Simulation summary

fluorite-type Al2Cu, germanium-on-aluminum substitution, 25% Ge doping
functional: TPSS
density of states within about 0.4 eV of the Fermi level: 0.266 states/eV per atom

Ga3AlN4 (space group Pmc21)
functional: HSE06@PBE
calculated band gap: 3.49 eV
experiment: Al0.25Ga0.75N (alloy): optical gap = 4.2 eV (film, nanostructure, 10 K, approximate absorption edge, waveguide layer in GaN quantum dot heterostructure, photoluminescence excitation)

SrH2 (space group Fm-3m), (110) surface, 10.4 Å film
functional: DFT-LDA
ionization energy: 3.37 eV

rock-salt calcium monoselenide (space group Fm-3m), (001) face, 8.8 Å thick
functional: GGA-PBE
electron affinity: 2.50 eV
experiment: CaSe (Fm-3m): electron affinity = 2.32 eV (temperature dependence of conductivity and thermionic emission)

AlAs3Ga2 (space group I-4m2)
functional: GGA-PBE
shear modulus (Hill average): 40.48 GPa
Young's modulus (Hill average): 100.1 GPa
elastic constant C11: 124.3 GPa
elastic constant C12: 21.26 GPa
elastic constant C13: 44.16 GPa
elastic constant C33: 100.9 GPa

AgI4In (space group P2/m)
functional: PBE+D3(BJ)
hole mass (harmonic mean over directions): 0.826 m_e
shear modulus (Hill average): 8.53 GPa
Young's modulus (Hill average): 22.01 GPa
Poisson's ratio (Hill average): 0.290

alpha-MoB2 (space group P6/mmm), (11-20) surface, 7.6 Å film
functional: r2SCAN meta-GGA
work function: 5.26 eV

SSiTh (space group I4/mmm), oxygen-on-sulfur substitution, 1 out of 10
functional: rev-vdW-DF2
remark: doubtful
density of states within about 0.4 eV of the Fermi level: 0.205 states/eV per atom

FeSi-type ruthenium monosilicide (space group P2_13), (001) face, 9.3 Å thick
functional: DFT-LDA
surface energy: 2.53 J/m2

diantimony trisulfide (Sb2S3), free-standing 2D crystal
functional: HSE03
ionization energy: 6.43 eV

Co3Re (space group Imm2)
functional: PET-OMat-S (machine-learned potential)
elastic Debye temperature: 430.6 K

D019 Co3Mo, (10-10) face, 4.4 Å thick
functional: RPBE
density of states within about 0.2 eV of the Fermi level: 1.187 states/eV per atom
spin polarisation near the Fermi level: -44.72 %
largest spin moment on one atom: 1.588 μB

S3SeSn2 (space group Cm)
functional: MACE-MPA-0+D3(BJ) (machine-learned potential)
volume: 23.0 Å³/atom

gallium monoselenide (GaSe) (space group P-6m2), free-standing 2D crystal, number of layers: 3
functional: PBE+D3(BJ)
mean distance to the nearest neighbour: 2.461 Å
height between the outermost atoms: 20.67 Å
mean spacing of the layers: 7.930 Å

magnesium silicon nitride (MgSiN2) (space group R3m)
functional: PBE+D3(BJ)
volume: 10.8 Å³/atom

Al2As3Ga2InP2 (space group Pm)
functional: PET-OMAD-S (machine-learned potential)
volume: 22.8 Å³/atom

NiSi4Ti (space group R-3m)
functional: SevenNet-l3i5 (machine-learned potential)
remark: without LO-TO splitting
top optical phonon: 422 cm-1

Al2Ga3InSb6 (space group Cm), (010) face, 13.1 Å thick
functional: LAK
ionization energy: 4.78 eV

CdCl4Na2 (space group Pbam), (010) face, 11.8 Å thick
functional: GGA-PBEsol
ionization energy: 7.03 eV

indium monophosphide (InP), film, in (110) orientation,, approximately 8 Å thick
functional: BLYP
electron affinity: 3.62 eV

dhcp Al (space group P63/mmc), (0001) surface, 6.9 Å film
functional: rSCAN
work function: 3.97 eV
experiment: Al (Fm-3m): work function = 4.25 eV

HfWFe4 (space group P63mc)
functional: PET-OMat-S (machine-learned potential)
energy of formation: -0.12 eV/atom

Mo3S6Se2W (space group P3m1), bromine-on-selenium substitution (next to 3 W), 1 out of 6
functional: PBE+D3(BJ)
substitution energy: 1.21 eV

collapsed tetragonal calcium iron arsenide
functional: DFT-LDA
energy of formation: -0.58 eV/atom